Computed values

With perturbation theory (PBEsol), we obtain for the silver holmium telluride AgHoTe₂ (space group P4̄2₁m) an optical dielectric constant (AMSET input) of 12.3.
Calculations on the sodium indium gallium sulfide Na₂InGaS₄ (space group I4̄) with r2SCAN+rVV10 yield a magnetic moment per atom of 0.0 μB/atom.
Calculations on Ba2PdO2Cl2 (space group I4/mmm) with r2SCAN yield a magnetic moment per atom of 0.0 μB/atom.
Calculations on Hf3GeO8 (space group P2/c) with r2SCAN yield a calculated density of 9.50 g/cc, a decomposition energy (negative if stable) of 32 meV per atom and a cohesive energy (E_coh) of 7.09 eV atom⁻¹.
With r2SCAN+rVV10, we obtain for the cesium yttrium telluride CsYTe₂ (space group P6₃/mmc) an E_f of -1.7 eV atom⁻¹.
Calculations on Y₂O₂Se (space group P3̄m1) with PBE0 yield an E_g (PBE0) of 3.89 eV.
With HSE06, we obtain for K₄O(O₂) (space group C2/m) a calculated E_g (direct) of 3.78 eV.
Calculations on the rubidium tantalum sulfide RbTa₂S₄ (space group Pmm2) with r2SCAN yield a calculated density of 5.83 g/cc, a cohesive energy (E_coh) of 5.46 eV atom⁻¹ and a DOS(E_F) of 0.313 per eV per atom.
Calculations on LiSbO₂ (space group C2/c) with r2SCAN+rVV10 yield a static k value of 9.
Calculations on PbBi₂Si₂O₈ (space group R3̄m) with r2SCAN yield a high-frequency dielectric constant of 5.53.
Calculations on ScVNi₆ intermetallic (space group P6₃/mmc) with r2SCAN yield an E_f of -0.3 eV atom⁻¹.
With r2SCAN, we obtain for ScIrSn₄ intermetallic (space group P4/nbm) a mean absorption cross section per unit volume of a small sphere in water at wavelengths from 700 to 1350 nm of 5.0 μm² per μm³ and a mean absorption cross section per unit volume of a small sphere in water at wavelengths from 400 to 700 nm of 10.8 μm² per μm³.
Calculations on Ruddlesden-Popper K₃Zn₂F₇ with r2SCAN yield a magnetic moment per atom of 0.0 μB/atom.
Calculations on the cesium tin iodide CsSnI₃ (space group Pmmm) with r2SCAN yield a conduction-band effective mass of 0.18 m_0.
Calculations on the scandium rhodium hydride ScRhH₂ (space group P4/mmm) with linear response in PBEsol yield a total EPC strength of 0.50.
Calculations on KTaTe2 (space group P63/mmc) with r2SCAN yield an E_f of -0.7 eV atom⁻¹.
Calculations on the silver lead oxide AgPbO₂ (space group R3̄m) with r2SCAN yield a volume of 15 Å³ per atom.
With at 0 K, r2SCAN+rVV10, we obtain for the lithium molybdenum oxide Li₄MoO₅ (space group Cc) a largest linear electro-optic coefficient at constant strain of 17.82 pm/V, a clamped n³r along the optimal direction of 150.6 pm/V and a maximum ratio of clamped n³r to the dielectric constant in the field direction of 5.80 pm/V.
Calculations on Ga4Te7Cl2 (space group P2/m) with r2SCAN+rVV10 yield a calculated density of 5.15 g/cc, a decomposition energy (negative if stable) of 11 meV per atom and a cohesive energy (E_coh) of 3.03 eV atom⁻¹.
With r2SCAN+rVV10, we obtain for HgIn₂SiTe₄ (space group I4̄2m) a calculated density of 6.58 g/cc, a decomposition energy (negative if stable) of 168 meV per atom and a cohesive energy (E_coh) of 2.77 eV atom⁻¹.
With r2SCAN with independent particles and HSE06's gap, we obtain for wolframite-type MgMoO4 (space group P2/c) an electronic contribution to the relative permittivity at the independent-particle level of 4.99, an Abbe number of 19.4, a variation of the optical absorption onset with polarisation of 0.33 eV and an absorption coefficient at 589 nm of 0.00 per μm.
Calculations on TlHCO2 (space group Pnna) with r2SCAN yield a calculated density of 5.32 g/cc, a decomposition energy (negative if stable) of 106 meV per atom and a cohesive energy (E_coh) of 4.49 eV atom⁻¹.
Calculations on Cs2SF6 (space group P-3m1) with r2SCAN+rVV10 yield an E_f of -2.3 eV atom⁻¹.
Calculations on SiAsH (space group P3m1) with a calculation of masses (PBEsol's bands fitted to HSE06's, with spin-orbit coupling) yield an assured HSE06 electron DOS effective mass of 1.05 m_0.
Calculations on sulvanite Cu3NbS4 (space group P-43m) with r2SCAN+rVV10 yield a volume of 20 Å³ per atom. In experiments on it, the volume is 20.80 Å³/atom (294 K, diffraction).
With r2SCAN, we obtain for the calcium aluminum germanide CaAl₂Ge₂ (space group P3̄m1) a calculated VBM–CBM gap of 0.0 eV.
With r2SCAN+D3, we obtain for the sodium niobium sulfide Na₃NbS₄ (space group I4̄3m) a magnetic moment per atom of 0.0 μB/atom.
Calculations on LiSn(CN₂)N (space group P3m1) with HSE06 yield an E_f of 0.0 eV atom⁻¹.
Calculations on the yttrium indium arsenide Y₅In₂As (space group Cmcm) with r2SCAN yield a calculated density of 5.62 g/cc, a decomposition energy (negative if stable) of 33 meV per atom, a cohesive energy (E_coh) of 4.33 eV atom⁻¹ and a DOS(E_F) of 0.54 per eV per atom.
Calculations on the cadmium titanium oxide CdTiO₃ (space group Pna2₁) with HSE06 yield a calculated VBM–CBM gap of 4.0 eV. In experiments on CdTiO3 (Pnma), the band gap is 2.8 eV (powder, diffuse reflectance).
Calculations on the potassium copper oxide KCuO (space group I4/mmm) with an independent-particle absorption spectrum (r2SCAN, shifted to HSE06's gap) (remark: by direct transitions alone, 0.20 eV above the indirect gap) yield an E(α = 1 μm⁻¹) of 3.10 eV.
Calculations on the yttrium indium telluride YInTe₃ (space group R3m) with optB86b-vdW yield a magnetic moment per atom of 0.0 μB/atom.